Calculated properties

PET-OMat-S (machine-learned potential) predicts that AlMo5 (space group Cmmm) (+1.5% biaxial strain in the (010) plane) has a volume of 15.9 Å³ per atom. r2SCAN+D3(BJ) gives tetragonal HgF (space group I4/mmm, No. 139) a volume of 18.0 Å³ per atom. Measurements on it find a volume of 18.25 Å³/atom (diffraction). BEEF-vdW predicts that hexagonal Sr2PdGa3 (space group P-6m2, No. 187) has a volume of 26.2 Å³ per atom. PET-OMat-S (machine-learned potential) predicts that tetragonal FeSb2O6 (space group P42/mnm, No. 136) has a volume of 11.9 Å³ per atom. DFT (r2SCAN) predicts that trigonal TaMoCo8Al2 (space group P3m1, No. 156) (remark: doubtful) has a volume of 12.3 Å³ per atom. MACE-MPA-0 (machine-learned potential) predicts that tetragonal Y2SiCrO8 (space group I-4, No. 82) has a volume of 11.8 Å³ per atom. SevenNet-0 (machine-learned potential) gives monoclinic TiNbO4 (space group C2/m, No. 12) a volume of 13.3 Å³ per atom. DFT (r2SCAN) predicts that hexagonal AgCu3Au3In (space group P-6m2, No. 187) has a volume of 15.9 Å³ per atom. DFT (r2SCAN) gives monoclinic Ta2MnSe4 (space group C2/m, No. 12) (parallel (FM) spin order) a volume of 20.4 Å³ per atom. DFT-PBEsol gives cubic Zr4Pt7Ge6 (space group Im-3m, No. 229) (under 5 GPa) a volume of 16.2 Å³ per atom. MACE-MPA-0 (machine-learned potential) gives orthorhombic NaZnGa2 (space group Cmcm, No. 63) a volume of 19.5 Å³ per atom. PET-OMat-S (machine-learned potential) predicts that trigonal AgAuCu3In (space group P3m1, No. 156) has a volume of 15.4 Å³ per atom. DFT-PBEsol predicts that rhombohedral HfTaC2 (space group R-3m, No. 166) ((10-10) in-plane biaxial strain of -3%) has a volume of 11.0 Å³ per atom. PBE0 predicts that orthorhombic YAsS (space group Pnma, No. 62) has a volume of 20.5 Å³ per atom. r2SCAN0 predicts that cubic VGaF3 (space group Pm-3m, No. 221) ((001) in-plane biaxial strain of +1%) has a volume of 14.2 Å³ per atom. DFT-PBEsol predicts that tetragonal Co2PdPt4 (space group I4mm, No. 107) has a volume of 13.8 Å³ per atom. PET-OMat-S (machine-learned potential) predicts that Ti2Ni6B (space group Fm-3m) has a volume of 11.3 Å³ per atom. DFT (r2SCAN) predicts that zinc blende FeN has a volume of 9.3 Å³ per atom. Measurements on it find a volume of 9.99 Å³/atom (diffraction). DFT (r2SCAN) gives W6Mo3Cr3C7N5 (space group P1) (-0.5% biaxial strain in the (001) plane) a volume of 9.7 Å³ per atom. mBEEF gives tetragonal TaNb6 (space group I4/mmm, No. 139) a volume of 17.5 Å³ per atom. vdW-DF-cx gives Cd4STe3 (space group P3m1) a volume of 31.8 Å³ per atom. HSE06+D3 predicts that rhombohedral CTe2 (space group R-3m, No. 166) has a volume of 40.2 Å³ per atom. DFT (r2SCAN) predicts that Cs2NaZnF6 (space group Fm-3m) (+1% biaxial strain in the (111) plane) has a volume of 16.7 Å³ per atom. DFT-PBEsol gives Au4InSb3 (space group Cmmm) (-1.5% biaxial strain in the (010) plane) a volume of 22.0 Å³ per atom. PET-OMAD-S (machine-learned potential) predicts that 1T-MoSe2 has a volume of 19.7 Å³ per atom. SCAN+rVV10 gives rhombohedral graphite (C) a volume of 8.7 Å³ per atom. When it is measured, the volume is 8.74 Å³/atom (diffraction). DFT (r2SCAN) gives monoclinic Ge4S3Te (space group C2/m, No. 12) a volume of 21.5 Å³ per atom. hybrid DFT (HSE06) gives monoclinic Sr2RuCuZn6 (space group C2/m, No. 12) ((001) in-plane biaxial strain of +2%) a volume of 21.6 Å³ per atom. MACE-MPA-0 (machine-learned potential) gives rhombohedral In3Al4P4Sb3 (space group R3m, No. 160) a volume of 26.2 Å³ per atom. HSE06+D3 predicts that triclinic C7H5NO5 (space group P-1, No. 2) has a volume of 9.9 Å³ per atom. As measured, it has a volume of 9.91 Å³/atom (120 K, diffraction). DFT (LDA) predicts that cubic Ge7Si (space group P-43m, No. 215) has a volume of 21.5 Å³ per atom. r2SCAN+rVV10 gives rhombohedral SiSb2Te4 (space group R-3m, No. 166) (R-3m site ordering, fraction of unlike pairs = 20%) a volume of 29.7 Å³ per atom.